Computed values

compound & symmetry & case & functional & remark & result & expt. \\
\hline
V$_2$Mg$_3$O$_8$ & Cmce, orthorhombic & point defect Ge$_{\mathrm{V}}$, 1 in 4 & r2SCAN & - & lattice constant a 6.070 Å; lattice constant b 11.33 Å; lattice constant c 8.336 Å; mean distance from the doped site to its 4 nearest neighbours 1.766 Å; change in volume per atom 0.292 % & - \\
VTiO$_4$(110) & C222$_1$, orthorhombic & 4.6 Å film & PBEsol & - & computed band gap 0.27 eV & - \\
PtCo$_2$Te$_6$ & P-31m, trigonal & - & PBEsol & without LO-TO splitting & highest zone-center phonon 244 cm⁻¹ & - \\
RhTi$_5$Sb$_2$ & I4/mcm, tetragonal & - & r2SCAN & - & lattice constant a 10.44 Å; lattice constant c 5.220 Å; density 6.834 g/cm³; mean distance to the nearest neighbour 2.670 Å; shortest distance between two atoms 2.610 Å & a = 10.486 Å \\
AuIn$_3$Sn$_2$S$_8$ & R3m, rhombohedral & point defect V$_{\mathrm{S}}^{0}$ (next to 3 In and 1 Sn), 28-atom cell, from the pure elements & PBEsol & - & formation energy 1.21 eV & - \\
AuPd$_2$Fe & P4/mmm, tetragonal & - & r2SCAN & doubtful: it relaxed to a cell whose proportions differ from the given one's by over 8% & formation energy -0.17 eV per atom & - \\
SrAgTeF & P4/nmm & - & HSE06 & - & computed band gap 2.20 eV & - \\
SnIrSe(100) & P2$_1$/c, monoclinic & 11.8 Å film & mTASK & - & ionization energy 3.91 eV & - \\
AgNi$_6$S$_8$ & R-3, rhombohedral & point defect S$_{\mathrm{i}}^{0}$, 30-atom cell & LDA & - & density of states within about 0.4 eV of the Fermi level 0.579 states/eV per atom & - \\
Zr$_3$O & P6$_3$22, hexagonal & point defect Se$_{\mathrm{O}}$, 1 in 6 & PBEsol & - & substitution energy 4.30 eV & - \\
GeSi3 & P31m & - & HSE06 & - & computed widest gap near the Fermi level 1.120 eV; computed gap between filled and empty levels 1.120 eV & - \\
Zn$_3$HgSTe$_3$(010) & Amm2, orthorhombic & 12.7 Å film & r²SCAN+rVV10 & - & electron affinity 4.86 eV & - \\
Ni$_2$Y$_2$Se & R-3m, rhombohedral & - & PET-OMat-S (machine-learned potential) & - & volume 20.5 Å³ per atom & - \\
FeMnAs & P-62m, hexagonal & - & LDA & - & density of states within about 0.2 eV of the Fermi level 0.761 states/eV per atom; spin polarisation near the Fermi level -63.02 %; largest spin moment on one atom 2.883 μB & FeMnAs (P4/nmm): ordered moment = 3.6 μB (for Mn, neutron diffraction) \\
CuAs$_7$PS$_7$Br & P2$_1$/c, monoclinic & point defect Cl$_{\mathrm{Br}}$, 1 in 4 & LDA & - & substitution energy -0.19 eV & - \\
Au & Fm-3m & Na substituting for Au, 1 in 27 & AM05 & doubtful & density of states within about 0.4 eV of the Fermi level 0.290 states/eV per atom & - \\
Pd$_{20}$Te$_7$ & R-3, rhombohedral & point defect I$_{\mathrm{Te}}$ (12-fold site), 1 in 14 & PBEsol & - & substitution energy 1.15 eV & - \\
IrNb$_2$HfO$_8$ & Cmmm, orthorhombic & point defect Hf$_{\mathrm{Nb}}^{0}$, 24-atom cell, from the pure elements & OFR2 & doubtful: it includes the strain energy of another functional's geometry & formation energy -2.42 eV & - \\
H$_4$AlInCl$_{10}$ & P1, triclinic & - & r²SCAN+D3(BJ) & - & electron effective mass 1.29 electron masses & - \\
Pt$_4$Ca$_4$Si$_3$Ge & R3, rhombohedral & - & rev-vdW-DF2 & - & density of states within about 0.4 eV of the Fermi level 0.298 states/eV per atom & - \\
LuSbI$_6$ & C2, monoclinic & two-dimensional crystal, 1 layer & HSE06+D3 & - & ionization energy 6.72 eV & - \\
WAl$_3$Sc$_3$O$_{12}$ & R3, rhombohedral & point defect O$_{\mathrm{i}}^{0}$, 38-atom cell & mBJ & - & net spin moment of the cell 2 μB; largest spin moment on one atom 0.827 μB & - \\
Pb4SnS5 & I4/m & (100) surface, 13.9 Å film & HSE06 & - & mean distance to the nearest neighbour 2.742 Å; distance between the film's outermost nuclei 12.89 Å; shortest distance between two atoms 2.606 Å & - \\
Ni$_{15}$FeMn$_4$ & P4/mmm, tetragonal & point defect Co$_{\mathrm{Ni}}$ (site 4 of 6), 3.33% Co & r2SCAN & doubtful: differences from other cells or methods may come from unequal k-meshes, smearings or other settings & net spin moment of the cell 56.86 μB & - \\